- strontium aluminum oxide SrAl2O4 (space group P21, No. 4), evaluated at temperature T = 300 K: r2SCAN meta-GGA κ_ph 2.7 W/m-K, phonon thermal conductivity of the isotopically pure crystal 2.7 W/m-K, lattice thermal conductivity at a crystallite size of 100 nm 2.1 W/m-K, lattice component of thermal diffusivity 1.3 mm²/s, volumetric heat capacity at constant volume 2.11 MJ/(m³ K), anharmonic linewidth/frequency (heat-capacity-weighted, %) 2.2
- Zr3O3N2 (space group Cmcm, No. 63), evaluated at temperature T = 600 K: r2SCAN meta-GGA κ_lat (a axis) 7.5 W/m-K, b-axis lattice thermal conductivity 5.7 W/m-K, κ_L along c 8.1 W/m-K
- lithium cerium phosphide Li2CeP2 (space group P-3m1, No. 164), evaluated at temperature T = 600 K: r2SCAN meta-GGA κ_lat (a axis) 5.0 W/m-K, b-axis lattice thermal conductivity 5.0 W/m-K, κ_L along c 3.1 W/m-K
- barium neodymium copper oxide BaNd2CuO5 (space group P4/mbm, No. 127), evaluated at temperature T = 300 K: r2SCAN meta-GGA κ_lat (a axis) 3.7 W/m-K, b-axis lattice thermal conductivity 3.7 W/m-K, κ_L along c 3.9 W/m-K
- CdO (space group F-43m), at 300 K: r2SCAN meta-GGA κ_ph 16 W/m-K, phonon thermal conductivity of the isotopically pure crystal 16 W/m-K, lattice thermal conductivity at a crystallite size of 100 nm 10 W/m-K, lattice component of thermal diffusivity 7.3 mm²/s, volumetric heat capacity at constant volume 2.17 MJ/(m³ K), anharmonic linewidth/frequency (heat-capacity-weighted, %) 1.2
- HfTi3O8 (space group P-1), at 600 K: r2SCAN meta-GGA κ_ph 2.6 W/m-K, phonon thermal conductivity of the isotopically pure crystal 2.6 W/m-K, lattice thermal conductivity at a crystallite size of 100 nm 2.5 W/m-K, lattice component of thermal diffusivity 0.70 mm²/s, volumetric heat capacity at constant volume 3.71 MJ/(m³ K), anharmonic linewidth/frequency (heat-capacity-weighted, %) 6.7
- BiFeO3 (space group C2/c), at 300 K: r2SCAN+U κ_ph 1.9 W/m-K, phonon thermal conductivity of the isotopically pure crystal 1.9 W/m-K, lattice thermal conductivity at a crystallite size of 100 nm 1.6 W/m-K, lattice component of thermal diffusivity 0.69 mm²/s, volumetric heat capacity at constant volume 2.74 MJ/(m³ K), anharmonic linewidth/frequency (heat-capacity-weighted, %) 4.8 [measured: BiFeO3 (R3c): thermal conductivity = 2.17 W/(m K) (295 K, optothermal Raman thermometry)]
- copper scandium fluoride CuScF5 (space group C2/c, No. 15), evaluated at temperature T = 300 K: r2SCAN meta-GGA κ_ph 3.9 W/m-K, phonon thermal conductivity of the isotopically pure crystal 3.9 W/m-K, lattice thermal conductivity at a crystallite size of 100 nm 3.5 W/m-K, lattice component of thermal diffusivity 1.4 mm²/s, volumetric heat capacity at constant volume 2.71 MJ/(m³ K), anharmonic linewidth/frequency (heat-capacity-weighted, %) 4.1
- MnOF (space group P41212, No. 92), evaluated at temperature T = 600 K: r2SCAN+U κ_ph 5.5 W/m-K, phonon thermal conductivity of the isotopically pure crystal 5.5 W/m-K, lattice thermal conductivity at a crystallite size of 100 nm 4.7 W/m-K, lattice component of thermal diffusivity 1.5 mm²/s, volumetric heat capacity at constant volume 3.61 MJ/(m³ K), anharmonic linewidth/frequency (heat-capacity-weighted, %) 3.7
- ordered Ge0.5Si0.5 (space group P-3m1, No. 164), evaluated at temperature T = 600 K: r2SCAN meta-GGA κ_ph 30 W/m-K, phonon thermal conductivity of the isotopically pure crystal 32 W/m-K, lattice thermal conductivity at a crystallite size of 100 nm 14 W/m-K, lattice component of thermal diffusivity 16 mm²/s, volumetric heat capacity at constant volume 1.86 MJ/(m³ K), anharmonic linewidth/frequency (heat-capacity-weighted, %) 0.78
- strontium lead fluoride Sr3PbF8 (space group I4/mmm, No. 139), evaluated at temperature T = 300 K: r2SCAN meta-GGA κ_lat (a axis) 3.3 W/m-K, b-axis lattice thermal conductivity 3.3 W/m-K, κ_L along c 3.1 W/m-K
- Li2BaMnV2O8 (space group P-3), at 600 K: r2SCAN+U κ_ph 1.8 W/m-K, phonon thermal conductivity of the isotopically pure crystal 1.8 W/m-K, lattice thermal conductivity at a crystallite size of 100 nm 1.6 W/m-K, lattice component of thermal diffusivity 0.59 mm²/s, volumetric heat capacity at constant volume 3.04 MJ/(m³ K), anharmonic linewidth/frequency (heat-capacity-weighted, %) 5.6
- manganese aluminum germanide MnAlGe (space group Pnma, No. 62), evaluated at temperature T = 600 K: r2SCAN meta-GGA κ_ph 1.9 W/m-K, phonon thermal conductivity of the isotopically pure crystal 2.0 W/m-K, lattice thermal conductivity at a crystallite size of 100 nm 1.7 W/m-K, lattice component of thermal diffusivity 0.69 mm²/s, volumetric heat capacity at constant volume 2.80 MJ/(m³ K), anharmonic linewidth/frequency (heat-capacity-weighted, %) 4.7
- BiCrSbO6 (space group P42nm, No. 102), evaluated at temperature T = 300 K: r2SCAN+U κ_lat (a axis) 8.9 W/m-K, b-axis lattice thermal conductivity 8.9 W/m-K, κ_L along c 8.2 W/m-K
- Cu2HgGeTeSe3 (space group Cm, No. 8), evaluated at temperature T = 300 K: r2SCAN+rVV10 κ_lat (a axis) 1.7 W/m-K, b-axis lattice thermal conductivity 1.7 W/m-K, κ_L along c 1.5 W/m-K
- ordered Sr0.2Ca0.8O (space group C2/m, No. 12), evaluated at temperature T = 300 K: r2SCAN meta-GGA κ_ph 7.7 W/m-K, phonon thermal conductivity of the isotopically pure crystal 7.7 W/m-K, lattice thermal conductivity at a crystallite size of 100 nm 5.2 W/m-K, lattice component of thermal diffusivity 3.1 mm²/s, volumetric heat capacity at constant volume 2.45 MJ/(m³ K), anharmonic linewidth/frequency (heat-capacity-weighted, %) 1.9